compound  experiment  method  net magnetization [Bohr magnetons per atom]
L21 Ni2MnIn  saturation moment per atom 1.143 μB (low-temperature magnetization)  LDA  1.01